Computed values

* Al$_{2}$Mo in P4/mmm: PET-OMAD-S (machine-learned potential) cell volume per atom 19 Å3/atom
* rock salt lithium chloride in Fm-3m, under 6 GPa pressure: PET-MAD-S 1.6+D3(BJ) (machine-learned potential) Tr(κ$_{L}$)/3 at 300 K 10.68 W m-1 K-1, mean phonon thermal conductivity κ$_{ph}$ at 300 K, excluding phonon-isotope scattering 11.21 W m-1 K-1
* KSnP in P6$_{3}$mc: PET-OMAD-S+D3(BJ) (machine-learned potential) G$_{Hill}$ 18.57 GPa, Hill-averaged Young's modulus 47.20 GPa, c$_{11}$ 61.26 GPa, c$_{12}$ 25.01 GPa, c$_{13}$ 23.62 GPa, c$_{33}$ 45.16 GPa
* ordered Si$_{0.5}$Ge$_{0.25}$Sn$_{0.25}$ in P-4m2, ε$_{biax}$ = +2% in the (001) plane: GFN1-xTB (tight binding) cell volume per atom 25 Å3/atom
* KLaS2 in R-3m, at 1.5 GPa: PBEsol a 4.205 Å, c lattice constant 21.33 Å, mass density 3.694 g cm⁻³, mean nearest-neighbor separation 2.938 Å, shortest K nearest-neighbour distance 3.172 Å, d$_{max}$ from K to its first coordination shell 3.172 Å; vs experiment: KLaS2 (R-3m) at ambient pressure: a = 4.265, c = 21.929 Å (300 K, diffraction)
* NaCl-type scandium antimonide: PBEsol λ$_{e}$-ph 0.116, electronic mean free path at T = 300 K 25.59 nm
* VNbN2 in P-6m2: PBE DOS near E$_{F}$ (about ±0.2 eV) 0.153 states/eV per atom, average Fermi velocity 2.410 10⁵ m/s
* NaCl-type lanthanum monosulfide, ε$_{biax}$ = +1% in the (001) plane: PET-MAD-S 1.6 (machine-learned potential) strain energy per atom 3.264 meV per atom, mean biaxial stress (tension positive) 2.015 GPa
* ScInGaN$_{3}$ in P3m1: r²SCAN conduction-band effective mass 0.41 m_0
* Ga$_{2}$AlPAs$_{2}$ in I-4m2: HSE06@PBE theoretical minimum direct energy gap 2.137 eV
* TiTaMoAl$_{5}$ in P4/mmm: PET-OMAD-S (machine-learned potential) cell volume per atom 16 Å3/atom
* CaZn$_{2}$As$_{2}$ in P-3m1, under 4 GPa pressure: HSE06@PBE theoretical band gap 1.3 eV